Simulation summary

In3GaAl2PN5 (space group Cm, No. 8)
functional: LDA
calculated band gap: 0.00 eV

MnNiSeS (space group Pmm2, No. 25), -1% [010] uniaxial strain
functional: rev-vdW-DF2
density of states within about 0.2 eV of the Fermi level: 0.550 states/eV per atom
mean Fermi velocity: 3.027 10⁵ m/s
energy relative to the unstrained cell: 0.703 meV/atom
uniaxial stress, positive in tension: -1.254 GPa

K4Ta3NbO12 (space group Im-3m), -2% biaxial strain in the (111) plane
functional: HSE12
calculated smallest direct gap: 3.801 eV

SnVPt2Se8 (space group P2/m, No. 10)
functional: HSE06
remark: doubtful: it includes the strain energy of another functional's geometry
energy of formation: -0.53 eV per atom

platinum monogermanide (space group P6_3/mmc, No. 194), at the lattice parameters of ZrGe
functional: r2SCAN
mean distance to the nearest neighbour: 2.783 Å
mean distance from the Pt site to its 6 nearest neighbours: 2.783 Å

manganese aluminum boride MAB phase
functional: WC
density of states within about 0.2 eV of the Fermi level: 0.545 states/eV per atom
spin polarisation near the Fermi level: 16.26 %
largest spin moment on one atom: 0.325 μB
measured: ordered moment 0.71 μB (for Mn, 1.6 K, neutron powder diffraction)

CsRbPtCl4Br2 (space group I-4m2, No. 119)
functional: HSEsol
remark: without LO-TO splitting
top optical phonon: 345 cm⁻¹

IrRhPb4 (space group P4/mmm, No. 123)
functional: PET-OMat-S (machine-learned potential)
energy of formation: 0.08 eV per atom

Ac2SiI2 (space group P-3m1, No. 164)
functional: LDA (VWN)
calculated smallest direct gap: 0.252 eV

Ir2CoNiSi2 (space group P3m1)
functional: optB88-vdW
remark: doubtful: it includes the strain energy of another functional's geometry
energy of formation: -0.35 eV per atom

calcium pyrotantalate (space group Fd-3m, No. 227), under biaxial strain of +2% in the (001) plane
functional: rMGGAC
calculated smallest direct gap: 2.824 eV

Ti6N6TeS2 (space group P-31m, No. 162)
functional: PBEsol
volume: 12.6 Å³ per atom